{"compound": "Au2AlGaO4", "space_group": "R-3m, no. 166", "method": "MACE-MPA-0+D3(BJ) (machine-learned potential)", "softest optical mode frequency at q = 0 (negative if unstable) [1/cm]": 56.38}
{"compound": "BNH5I", "space_group": "Cmc2_1, no. 36", "method": "rev-vdW-DF2", "calculated minimum direct band gap [eV]": 4.406}
{"compound": "TiO", "space_group": "Fm-3m, no. 225", "method": "DFT (PBEsol)", "mean atomic volume [Å3/atom]": 9, "lab value": "volume 9.89 Å³/atom (diffraction)"}
{"compound": "Cu2MnZrS4", "space_group": "Fmm2, no. 42", "method": "HSE06 hybrid DFT", "directionally averaged hole effective mass (harmonic mean) [mₑ]": 1.456, "highest spin magnetic moment among all atomic sites [μB]": 4.443}
{"compound": "Rh2Pd2SbAs", "space_group": "P4mm, no. 99", "method": "PBEsol+SOC", "electronic density of states near the Fermi level (within about 0.2 eV) [states/eV per atom]": 0.160}
{"compound": "Sr2AlNbO6", "space_group": "Fm-3m, no. 225", "system": "+3.6% uniaxial deformation along [111]", "method": "PET-OMAD-S (machine-learned potential)", "energy difference ΔE with respect to the unstrained lattice [meV atom⁻¹]": 12.38, "applied uniaxial stress (σ > 0 for tension) [GPa]": 9.319}
{"compound": "Ta2CrGe3C6", "space_group": "P3m1", "method": "DFT (PBEsol)", "bulk elastic modulus [GPa]": 188}
{"compound": "HgBe4SSe4", "space_group": "R3m, no. 160", "method": "r2SCAN meta-GGA", "mean atomic volume [Å3/atom]": 19}
{"compound": "Ag2CuPO4", "space_group": "P1, no. 1", "method": "r2SCAN meta-GGA", "E_form [eV per atom]": -1.3}
{"compound": "CuZrF6", "space_group": "I4/m, no. 87", "method": "PBEsol+DMFT", "max. long-lived d moment (PM state) [μB]": 0.967, "maximum instantaneous local moment of a d shell [μB]": 0.986}
{"compound": "BaFeO2H", "space_group": "P4/mmm", "method": "DFT (PBEsol)", "bulk elastic modulus [GPa]": 124}
{"compound": "1T-PtSe2", "space_group": "P-3m1", "system": "+2.25% biaxial strain in the (0001) plane, other dimensions held", "method": "rev-vdW-DF2", "softest optical mode frequency at q = 0 (negative if unstable) [1/cm]": 152.1}